Computed values

Formula	Symmetry	System	Functional	Result	observed
ordered Ti0.5Zr0.5Ni	Amm2, no. 38	on the lattice of ScZrNi2	DFT-HSE06	electronic DOS in a window of about ±0.2 eV centered on the Fermi energy 0.681 states/eV per atom; mean carrier speed at the Fermi energy 3.148 10⁵ m/s	-
HfPt2Ga intermetallic	P6_3/mmc, no. 194	-0.75% biaxial strain in the (11-20) plane	DFT (LDA)	electronic DOS in a window of about ±0.2 eV centered on the Fermi energy 0.437 states/eV per atom	-
In3Au4Sn intermetallic	Im-3m, no. 229	-	revTPSS	electronic DOS in a window of about ±0.2 eV centered on the Fermi energy 0.385 states/eV per atom	-
RuRh4Al5 intermetallic	P4/mmm, no. 123	on the lattice of RuCo4Al5	WC	electronic DOS in a window of about ±0.2 eV centered on the Fermi energy 0.204 states/eV per atom	-
TiRuNiAl	P4mm	-	DFT-r2SCAN	electronic DOS in a window of about ±0.2 eV centered on the Fermi energy 0.333 states/eV per atom; mean carrier speed at the Fermi energy 4.090 10⁵ m/s	-
iron germanide Fe3Ge	Pm-3m, no. 221	-	LAK	electronic DOS in a window of about ±0.2 eV centered on the Fermi energy 0.338 states/eV per atom; mean carrier speed at the Fermi energy 6.238 10⁵ m/s; spin polarization near the Fermi level -0.85 %; highest spin magnetic moment among all atomic sites 2.802 μB	ordered moment 2.2 μB (for Fe, by magnetisation measurements)
anti-ThCr2Si2-type BiEr2O2	-	-	DFT-PBEsol	electronic DOS in a window of about ±0.2 eV centered on the Fermi energy 2.287 states/eV per atom; spin polarization near the Fermi level -94.40 %; highest spin magnetic moment among all atomic sites 2.711 μB	-
NiAu2AgIn intermetallic	P3m1, no. 156	-	DFT-r2SCAN	electronic DOS in a window of about ±0.2 eV centered on the Fermi energy 0.475 states/eV per atom	-